Simulation summary

- AuAgHg2 (Fm-3m): MACE-MPA-0 (machine-learned potential) frequency of the lowest Γ-point optical mode (negative values denote imaginary frequencies) 61.69 cm⁻¹
- zinc-blende BeS (F-43m), -3% uniaxial strain along [001], other dimensions held: PBEsol+D3(BJ)-ATM frequency of the lowest Γ-point optical mode (negative values denote imaginary frequencies) 620.0 cm⁻¹, mean clamped-ion dielectric constant 5.491, isotropically averaged refractive index n(λ → ∞) 2.343, optical birefringence (extraordinary minus ordinary) -0.022
- tetragonal V2OSeI2 (P4mm, #99): LDA magnetization M 0.5 μB per atom
- orthorhombic BaVO2S (Pmm2, #25), +0.75% uniaxial strain along [010]: r²SCAN computed band-gap energy 0.0 eV
- monoclinic ordered SnS1.5Se0.5 (Cm, #8), +1.5% biaxial strain in the (100) plane: PBE+D3 computed smallest direct gap 1.133 eV
- tetragonal cesium gallium fluoride (CsGaF4) (I-4m2, #119): LDA cell volume per atom 18 Å^3/atom
- Ag (elemental silver): GGA-PBEsol mean Fermi speed 14.15 10⁵ m/s, polycrystalline shear modulus in the Voigt-Reuss-Hill approximation 35.72 GPa, E_Hill 97.45 GPa, C11 144.8 GPa, C12 106.9 GPa, C44 54.45 GPa; vs experiment: shear modulus = 27 GPa (isotropic), Young's modulus = 78 GPa (approximate), C11 = 122 GPa (cubic, 298 K), C12 = 97.3 GPa, C44 = 46 GPa (fcc, single crystal)
- rhombohedral ordered Si0.5Ge0.25Sn0.25 (R3m, #160), -3% biaxial strain in the (10-10) plane: LDA mean density of states in a window of roughly ±0.2 eV centred on EF 0.082 states/eV per atom
- TiO2(B) (C2/m), -3% biaxial strain in the (001) plane, other dimensions held: GFN1-xTB (tight binding) computed band-gap energy 2.1 eV; vs experiment: TiO2 (TiO2 (B), C2/m): band gap = 3.0 eV (n-type)
- monoclinic ordered PtNiGe0.5Si1.5 (Pm, #6): MS2 mean density of states in a window of roughly ±0.2 eV centred on EF 0.260 states/eV per atom
- orthorhombic ordered PbZr0.5Ti0.5O3 (Pmm2, #25): MACE-MPA-0 (machine-learned potential) (remark: doubtful: it relaxed to a cell whose proportions differ from the given one's by over 8%) polycrystalline shear modulus in the Voigt-Reuss-Hill approximation 24.02 GPa, E_Hill 64.01 GPa, Hill-averaged Poisson ratio 0.332, polycrystalline longitudinal sound velocity 3.614 km s⁻¹, transverse wave speed cT in a polycrystalline solid 1.811 km s⁻¹, Debye temperature derived from elastic moduli 246.8 K; vs experiment: PbZr0.5Ti0.5O3 (alloy): shear modulus = 30 GPa (ceramic, sample possibly porous)
- TiS (P63/mmc), +3% uniaxial strain along [11-20]: GGA-PBE cell volume per atom 15 Å^3/atom; vs experiment: unstrained TiS (P63/mmc): volume = 15.18 Å³/atom (diffraction)